Simulation summary

At the DFT-LDA level, the (11-20) surface of Al2PAs (R3m) (3.9 Å film) shows a valence band maximum below the vacuum level of 6.0 eV.

At the DFT (PBE) level, the beta-N$_{4}$Si$_{3}$ (0001) surface (4.4 Å thick film) shows a valence band maximum below the vacuum level of 5.8 eV.

At the PBE+D3(BJ) level, a 2D sheet of I$_{2}$N$_{2}$TiZr (Pmm2) (number of layers: 2) (remark: doubtful) shows a valence band maximum below the vacuum level of 5.3 eV.

According to DFT (PBE), the CGeSi$_{2}$ (11-20) surface (P3m1) (3.4 Å thick film) has a valence band maximum below the vacuum level of 4.9 eV.

At the DFT-LDA level, the (11-20) surface of CuPt-ordered In2AsSb (R3m) (6.6 Å film) shows a valence band maximum below the vacuum level of 4.9 eV.

According to DFT-LDA, the (110) facet of GaSb (gallium antimonide) (8.8 Å thick film) has a valence band maximum below the vacuum level of 4.8 eV. When the (110) surface of GaSb (F-43m) is measured, the ionisation energy is 4.79 eV (single crystal, (110) face, 1x1 surface).

According to r2SCAN meta-GGA, the (100) surface of In5As4Sb (I-4m2) (8.8 Å film) has a valence band maximum below the vacuum level of 4.9 eV.

At the HSE06@PBE level, a 2D sheet of Ga$_{8}$Se$_{5}$Te$_{3}$ (remark: doubtful) shows a valence band maximum below the vacuum level of 5.9 eV.

According to r2SCAN+D3(BJ), a 2D sheet of 3R-GaSe (layer count 1) has a valence band maximum below the vacuum level of 6.1 eV. In experiments on GaSe (P-6m2), the ionisation energy is 5.4 eV (ultraviolet photoemission in ultrahigh vacuum).

According to PBE+D3(BJ), the (11-20) surface of Cd2SeTe (P3m1) (9.1 Å film) has a valence band maximum below the vacuum level of 5.6 eV.

At the PBE0@PBE level, the beta-CSi (110) surface (4.7-Å-thick slab passivated with hydrogen) shows a valence band maximum below the vacuum level of 6.2 eV.

According to DFT (PBEsol), the α-CdO$_{4}$S (100) surface (Pmn2$_{1}$) (13.0 Å thick film) has a valence band maximum below the vacuum level of 7.6 eV.

At the r2SCAN+SOC level, the (11-20) surface of InGaPSb (R3m) (6.4 Å film) shows a valence band maximum below the vacuum level of 5.1 eV.

According to HSE06+D3(BJ), a 2D sheet of GeSSe (P3m1) (number of layers: 2) (remark: doubtful: the step to a band edge, which was taken from another method's bands, may not hold here) has a valence band maximum below the vacuum level of 5.9 eV.

At the DFT-LDA level, a 2D sheet of Sb$_{2}$SnTe$_{4}$ (R-3m) (layer count 1) shows a valence band maximum below the vacuum level of 5.2 eV.

At the DFT-LDA level, germanium-site carbon (C$_\text{Ge}$) in a sheet of GeSe (biaxially strained in plane by +0.75%, doped at 1 in 16) shows a valence band maximum below the vacuum level of 5.3 eV.